* ScRu3C in Pm-3m, (111) face: r2SCAN meta-GGA E_surf 2.58 J m⁻²
* Nd2MgTiO6 in P21/m: HSE06 hybrid DFT (remark: 4f levels left out) calculated band-gap energy 4.62 eV
* Al2O3: α-Al2O3 with 3 H added, in charge state +1, structure d5c7b5: r2SCAN meta-GGA energy relative to the starting structure -2.79 eV
* LaPtSi in I41md, (112) surface: r2SCAN meta-GGA adsorption energy of N from the exchange-correlation functional chosen for this run -1.58 eV
* LiNbOCl4 in C2: HSE06 hybrid DFT calculated band-gap energy 3.74 eV
* K2Zn2Be2Si3O11 in Imma: r2SCAN meta-GGA average volume per atom 12.2 Å^3/atom [experimental value: volume = 12.18 Å³/atom (diffraction)]
* La2PCl2 in R-3m: r²SCAN+rVV10 exfoliation energy 12.8 meV/Å²
* GaP with 5% AlP, doped with 10^18.4 cm⁻³ Zn, grown at 1000 °C with anion share 0.55 and 10^−1 bar of hydrogen, annealed at 475 °C: HSE (33% exact exchange) defect energies in mass action log10 of the p-type carrier density in 1/cm³ 18.20
* Al-doped 4H-SiC (10^18.95 cm⁻³) grown at 1900 °C with an anion share of 1: VASP (PBEsol with hybrid band edges) (remark: in holes, at the solubility limit) log10 doping limit (cm⁻³) 17.52
* Pd2Pt2Te in Cmcm: r2SCAN meta-GGA average volume per atom 19.0 Å^3/atom
* Mn3ZnAl4 in P4/nmm, (001) face: learned potential, on a structure that it relaxed and DFT didn't ΔE_Cl* (MLFF energy and relaxation, not DFT-relaxed) -1.21 eV
* 3R-CuGaO2: r²SCAN+rVV10 average volume per atom 10.8 Å^3/atom [experimental value: volume = 11.32 Å³/atom (diffraction)]
* NaCl·H2O in Pmma: r²SCAN+rVV10 average volume per atom 13.7 Å^3/atom
* SrNiSi in Pnma: r2SCAN meta-GGA total magnetic moment per atom 0.00 μB/atom
* LuPt2Si2 in Fmmm: r2SCAN meta-GGA formation energy -1.03 eV/atom
* CuBSeS in Cc: HSE06 hybrid DFT calculated band-gap energy 2.37 eV
* Ni2ZrAl in Fm-3m, (111) surface, no spin: DFT (PBE) E_surf 1.94 J m⁻²
* Ca6WH12 in R-3: r²SCAN+rVV10 average volume per atom 12.6 Å^3/atom
* Pa2NiIn4Te2 in I4/mmm: r2SCAN meta-GGA calculated density 9.02 g/cm^3, E_compound − E_competing phases 17 meV/atom, atomization energy per atom 4.02 eV/atom, electronic DOS g(EF) 0.60 per eV per atom
* UOSe in P4/nmm: the Hubbard-I limit (on PBEsol, with multiplets scaled as the lanthanides' are) Hubbard-I f-ion valence 4, VB → f electron transfer energy in the Hubbard-I limit 1.4 eV
* Ta3BSe in Cmcm: r²SCAN+rVV10 formation energy -0.64 eV/atom
* LiBiCr2O8 in C2: HSE06 hybrid DFT calculated band-gap energy 3.02 eV
* tetragonal Nb4N3: r2SCAN meta-GGA calculated density 8.25 g/cm^3, E_compound − E_competing phases 80 meV/atom, atomization energy per atom 6.86 eV/atom, electronic DOS g(EF) 0.35 per eV per atom [experimental value: NbN0.75 (alloy, tetragonal, I4/mmm): density = 8.32 g/cm³ (300 K, 42.9 at.% N)]
* Li4Al4Si4H in R3m: r2SCAN meta-GGA formation energy -0.11 eV/atom
* PbAsO3Cl in R-3: r2SCAN meta-GGA electron effective mass m* 0.52 m_0
* monoclinic Na3Sc2(PO4)3 in C2/c: r2SCAN meta-GGA formation energy -2.88 eV/atom
* Na5C2H3Cl5 in P2/m: DFT-LDA formation energy -1.37 eV/atom
* CuZnS2 in P3m1, (11-21) face: r2SCAN meta-GGA E_surf 0.56 J m⁻²
* Hf4Ir2Ga16H in I4mm, NSP calculation: r2SCAN meta-GGA formation energy -0.36 eV/atom
* Te2I in P4/nmm: r²SCAN+rVV10 calculated density 5.67 g/cm^3, E_compound − E_competing phases 62 meV/atom, atomization energy per atom 2.16 eV/atom, electronic DOS g(EF) 0.26 per eV per atom [experimental value: Te2I (Pnma): density = 5.86 g/cm³ (single crystal, observed density, direct density measurement)]
* LaBiGeO6 in P312: r²SCAN+rVV10 calculated density 6.90 g/cm^3, E_compound − E_competing phases 35 meV/atom, atomization energy per atom 5.21 eV/atom
* rhombohedral perovskite HgTiO3 in R-3c, (01-15) face: r²SCAN+rVV10 ionisation energy I at the semilocal level 6.27 eV, EA (semi-local DFT) 4.44 eV